1. rhombohedral Ga2AlBSb4 (No. 160): PBEsol length of lattice vector a 4.176 Å, unit cell dimension c 41.36 Å
2. cubic Sr4Bi3 (No. 220), neutral Sr-site vacancy, supercell of 28 atoms: WC (remark: doubtful: the average over energy may be far from the value at the Fermi level itself, and can even change the other way) electronic density of states near the Fermi level (within about 0.4 eV) 0.685 states/eV per atom
3. monoclinic SnPtS2Se2 (No. 10): r²SCAN+D3(BJ) effective mass of electrons 0.57 m₀
4. body-centered cubic gold: EAM (force field) cell volume per atom 17.3 A^3/atom; vs lab value: Au (Fm-3m): volume = 16.96 Å³/atom (diffraction)
5. CuPt-ordered GaP0.5As0.5 (No. 160), neutral As-on-P antisite defect, supercell of 28 atoms: HSE06@PBE theoretical largest spacing between adjacent energy levels near the Fermi level 1.808 eV, theoretical highest occupied to lowest unoccupied eigenvalue gap 1.808 eV; vs lab value: undoped GaP0.5As0.5 (alloy, F-43m): band gap = 2.0 eV (300 K)
6. α-quartz silica, (0001) face, film 7.3 angstroms in thickness: PBE (remark: doubtful: it includes the strain energy of another functional's geometry) surface energy 2.20 J/m^2; vs lab value: SiO2 (quartz, P3121): mean surface energy = 0.78 J/m² (powder)
7. trigonal Ge3C (No. 156), neutral H at an interstitial site, supercell of 36 atoms: GFN1-xTB (tight binding) electronic density of states near the Fermi level (within about 0.4 eV) 0.143 states/eV per atom
8. rhombohedral GeCSi6 (No. 146), Ga at the Ge position, 1 out of 4: PBE substitutional energy -0.01 eV
9. hexagonal lanthanum chloride: r2SCAN formation energy -2.78 eV per atom; vs lab value: formation enthalpy = -263.6 kcal/mol (298 K)
10. monoclinic ordered ThSe0.5S2.5 (No. 6): rVV10 bulk modulus 34 GPa
11. trigonal Ge2SbAuTe5 (No. 156), Al at the Ge position (site 1 of 2), 1 out of 8: PET-OMat-S (machine-learned potential) (remark: doubtful: it includes the strain energy of another functional's geometry) substitutional energy -0.49 eV
12. rhombohedral ordered In0.75Ga0.25N (No. 160), neutral Li at an interstitial site, 32-atom cell, μi = μi(pure element): r²SCAN+D3(BJ) defect formation energy -0.17 eV
13. orthorhombic SnSi4Ge2C3 (No. 44): PET-OMAD-S (machine-learned potential) bulk modulus 124 GPa
14. In2PAs (P3m1), Se substituting for As (site 2 of 3), 1 in 9: LDA length of lattice vector a 4.221 Å, unit cell dimension c 20.51 Å, mean dopant–neighbour distance over the 4 closest atoms 2.703 Å, relative change in volume per atom 1.047 %
15. hcp Ru (P63/mmc), (11-20) surface, 6.8 Å film: PBEsol (remark: doubtful: it includes the strain energy of another functional's geometry) surface energy 3.93 J/m^2
16. diopside (calcium magnesium metasilicate): HSE06@PBE theoretical bandgap 7.32 eV
17. CdTiBrCl5, sheet: AM05 (remark: doubtful: the cell and its end members may not have kept one structure) enthalpy of mixing from the two-dimensional end members CdTiCl6 and CdTiBr6 of the same structure type -1.497 meV/atom
18. orthorhombic TiTaNbC3 (No. 44): rev-vdW-DF2 (remark: doubtful: it includes the strain energy of another functional's geometry) formation energy -0.77 eV per atom
19. tetragonal RuRhAl2 (No. 123): SevenNet-0 (machine-learned potential) bulk modulus 189 GPa
20. rhombohedral RuNi (No. 166), (11-20) face, film 5.2 angstroms in thickness: PET-OMat-S (machine-learned potential) surface energy 2.42 J/m^2
21. monoclinic Hf2SnS6 (No. 12), sheet, thickness 1 layer: PW91 theoretical bandgap 0.98 eV
22. orthorhombic ordered Mg0.25Cd0.25Zn0.5S (No. 38), neutral S-site vacancy (next to 2 Mg and 2 Zn), supercell of 32 atoms: PBEsol average outward movement of the atoms coordinating the defect site -0.265 Å, largest atomic shift in the host crystal 0.381 Å
23. rhombohedral ordered In0.5Al0.5P0.75As0.25 (No. 160), Sn at the Al position (next to 3 As and 1 P), 1 out of 8: PBE length of lattice vector a 4.117 Å, unit cell dimension c 40.38 Å, mean dopant–neighbour distance over the 4 closest atoms 2.644 Å, relative change in volume per atom 2.167 %
24. tetragonal indium bismuthide (No. 129): WC electronic density of states near the Fermi level (within about 0.4 eV) 0.343 states/eV per atom